Within DFT-LDA, monoclinic MgCdZnO3 (Cm) is found to have a CBM effective mass of 0.16 m₀.

Within DFT (PBEsol), rock salt NaBr (Fm-3m) is found to have a volume per atom of 26.0 A^3/atom. Experimentally, it has a volume of 26.65 Å³/atom (305 K, diffraction).

Within PBE+D3, a free-standing 2D crystal of Bi2Te2Se (+0.75% biaxial strain in its plane) is found to have an orientationally averaged effective hole mass (harmonic average) of 0.601 m₀, a strain energy per atom of 0.933 meV per atom and an average in-plane stress σ2D (+ tensile, − compressive) of 0.587 N/m.

Ru2FeSn (Fm-3m) was studied in BLYP, where its ⟨vF⟩ equals 3.751 10⁵ m/s and its maximum spin magnetic moment on a single atom equals 3.187 μ_B. Measurements on it find an ordered moment of 3.16 μB (for Fe, 15 K, neutron powder diffraction).

trigonal ordered Sc0.5Al0.5N (P3m1) was studied in DFT (PBEsol), where its C33 equals 204.6 GPa, its C44 equals 65.21 GPa, its Poisson's ratio (Voigt–Reuss–Hill average) equals 0.330, its longitudinal sound velocity vl (polycrystalline) equals 8.637 km/s, its transverse acoustic velocity vT in polycrystalline form equals 4.355 km/s and its ΘD (elastic) equals 630.3 K.

Mn2NAs (P-6m2) was studied in RPBE, where its density of states within about 0.2 eV of the Fermi energy equals 0.790 states/eV per atom, its ⟨vF⟩ equals 2.416 10⁵ m/s, its spin polarization near EF equals 2.59 % and its maximum spin magnetic moment on a single atom equals 1.879 μ_B.

Within MEAM (force field), A15 V3Pt (Pm-3n) (+1% uniaxial strain along [001]) is found to have a strain energy per atom of 0.888 meV per atom and a σ (uniaxial, tension positive) of 2.020 GPa.

Within DFT (PBE), monoclinic ordered In0.4Ga0.6N (C2) is found to have an orientationally averaged effective hole mass (harmonic average) of 0.172 m₀, a G_VRH of 77.84 GPa, an E_VRH of 198.9 GPa, a Poisson's ratio (Voigt–Reuss–Hill average) of 0.278 and an empirical Vickers hardness estimate of 11.75 GPa.

Within DFT (PBE), cubic La4Sb3 (I-43d) (-1.6% uniaxial strain along [111]) is found to have a lattice parameter a of 9.694 Å, a crystallographic density Dx of 6.716 g/cm^3, an average nearest-neighbour interatomic distance of 3.219 Å, a shortest Sb–neighbor distance in the first coordination shell of 3.217 Å, a longest Sb bond length in the first coordination shell of 3.518 Å and a ⟨ε⊥⟩ of 0.532 %. In experiments on unstrained La4Sb3 (I-43d), a = 9.63 Å.

Within DFT-LDA, MgCd3Te4 (P3m1) (+3% uniaxial strain along [11-20]) is found to have a volume per atom of 33.2 A^3/atom.

trigonal ScInAlN3 (P3m1) (+3.6% shear strain between [1-100] and [0001]) was studied in PET-OMat-S (machine-learned potential), where its strain energy per atom equals 4.641 meV per atom and its shearing stress equals 3.866 GPa.

Within PET-OMat-S (machine-learned potential), tetragonal Mn3NiN (P4/mmm) is found to have an E_form of -0.12 eV atom⁻¹.

Within rigid-ion Morse (force field), trigonal Mg2ZnO3 (P-3m1) (+1% uniaxial strain along [0001]) is found to have a volume per atom of 9.4 A^3/atom.

Within DFT-LDA, rutile TiO2 (P42/mnm) (remark: without LO-TO splitting) is found to have a top zone-centre optical mode of 825 1/cm. Measurements on it find a highest zone-centre phonon of 826 cm⁻¹ (rutile, Raman).

cubic CuCl (Pm-3m) was studied in optB86b-vdW (remark: doubtful: so small a gap may close between the k-points), where its theoretical energy band gap equals 0.02 eV. Experiment gives CuCl (F-43m) a band gap of 3.4 eV (direct).

Within PET-OMat-S (machine-learned potential), C15 ZrNi2 (at 1.5 GPa) is found to have a volume per atom of 13.8 A^3/atom. Experimentally, ZrNi2 (Fd-3m) at ambient pressure has a volume of 13.84 Å³/atom (diffraction).

β-Si3N4 (P63/m) was studied in HSE06@PBE, where its theoretical energy band gap equals 5.78 eV. Experiment gives Si3N4 (amorphous) a band gap of 5.0 eV (stoichiometric).

hexagonal Co3Cu (P-6m2) was studied in PET-OMat-S (machine-learned potential), where its volume per atom equals 11.1 A^3/atom.

Within GFN1-xTB (tight binding), tetragonal Ga3P2As (I-4m2) is found to have a volume per atom of 23.0 A^3/atom.

Within DFT (PBE), a free-standing 2D crystal of BiGaSe2Te (remark: doubtful) is found to have an E_vac − E_VBM of 5.58 eV.

FeCoGa2 (P4/mmm) (-2.4% uniaxial strain along [110]) was studied in DFT (PBEsol), where its ⟨ε⊥⟩ equals 0.724 %.

Within rSCAN, monoclinic Bi4SSeTe4 (C2/m) (at 6 GPa) (remark: doubtful: the gap is so narrow that the bands may be crossed or inverted) is found to have a theoretical energy band gap of 0.10 eV.

alpha-MgCl2 was studied in DFT-LDA, where its theoretical Eg^dir equals 5.365 eV. Experiment gives it a band gap of 9.2 eV.

rhombohedral Al4PAs2Sb (R3m) (+1% uniaxial strain along [0001], other dimensions held) was studied in GFN1-xTB (tight binding) (remark: without LO-TO splitting), where its top zone-centre optical mode equals 403 1/cm.

tetragonal ordered In0.5Ga0.5N (P-4m2) was studied in GFN1-xTB (tight binding), where its G_VRH equals 39.67 GPa, its E_VRH equals 103.4 GPa, its C11 equals 150.1 GPa, its C12 equals 44.82 GPa, its C13 equals 69.54 GPa and its C33 equals 118.7 GPa.

Within DFT-LDA, perovskite RbMnF3 (Pm-3m) (remark: not the ground state) is found to have a maximum spin magnetic moment on a single atom of 4.894 μ_B.

Within DFT-LDA, rhombohedral InPO3 (R3m) (remark: doubtful: it includes the strain energy of another functional's geometry) is found to have an E_form of -1.84 eV atom⁻¹.

Within DFT (PBEsol), monoclinic TaMoO4 (P21/c) is found to have an E_form of -2.16 eV atom⁻¹.

cubic MnO2 (Pa-3) (spins alternating (001) planes) was studied in PBE+U, where its maximum spin magnetic moment on a single atom equals 3.012 μ_B. Measurements on MnO2 (rutile, P42/mnm) find an ordered moment of 2.34 μB (for Mn, neutron scattering).

Within MACE-MPA-0 (machine-learned potential), rhombohedral InAlPAs (R3m) is found to have an E_form of -0.34 eV atom⁻¹.

Within DFT (PBE), TaReSe3Te (P3m1) is found to have a net magnetization of 0.00 μB per atom.

Within PBEsol0, cubic Pb2HfTiO6 (Fm-3m) (+1.5% biaxial strain in the (001) plane) (remark: doubtful: the step to a band edge, which was taken from another method's bands, may not hold here) is found to have a theoretical Eg^dir of 4.539 eV.